formula  symmetry  measured  method  volume per atom [Å³/atom]
PbNbS2  P63/mmc  -  DFT-r2SCAN  22
ZrOSe  P4/nmm  -  r2SCAN+rVV10  15
KLaTe₂  I4₁/amd  KLaTe2 (R-3m): volume = 38.36 Å³/atom (diffraction)  r2SCAN+rVV10  37
Na₃Mg₃HgPb₂  P-62m  -  DFT-r2SCAN  25
Li₃GeSb₃Te₇  R3  -  r2SCAN+rVV10  28
RbAlTe₂  I-42d  -  DFT-r2SCAN  38
BiBr₂Cl  Cmcm  -  HSE06+D3  27
Ba₂ZnBi₂  Ibam  volume = 36.96 Å³/atom (200 K, diffraction)  r2SCAN+rVV10  37
BaGe₂  P6/mmm  BaGe2 (I41/amd): volume = 27.76 Å³/atom (diffraction)  DFT-r2SCAN  28
K3TlAl4Te8  Cc  -  DFT-r2SCAN  36
AuPF2  I-42d  -  r2SCAN+rVV10  23
LiWO₃  R3c  -  DFT-r2SCAN  10
NaAsSe2  Cc  NaAsSe2 (Pc): volume = 25.47 Å³/atom (100 K, diffraction)  DFT-r2SCAN  27
SrCa₃Pd  R3m  -  DFT-r2SCAN  39
Ba₂TiPoO₆  Fm-3m  -  DFT-r2SCAN  15
Ba₂ZnGaH₉  R3  -  DFT-PBE  14
KSbCl₂F₂  C2/c  -  r2SCAN+rVV10  26
CuI  P3m1  CuI (F-43m): volume = 27.74 Å³/atom (diffraction)  r2SCAN+rVV10  27
BaNi₂Ge  R-3m  -  DFT-r2SCAN  20
ilmenite-type MgGeO₃  R-3  volume = 9.67 Å³/atom (diffraction)  DFT-r2SCAN  10
La₂Os₂I  C2/m  -  r2SCAN+rVV10  29
AgInSiTe4  I-4  -  r2SCAN+rVV10  32
NaMgH₃  R-3c  NaMgH3 (Pnma): volume = 11.38 Å³/atom (diffraction)  r2SCAN+rVV10  11
Li₂MgS₂  P-3m1  -  DFT-HSE06  16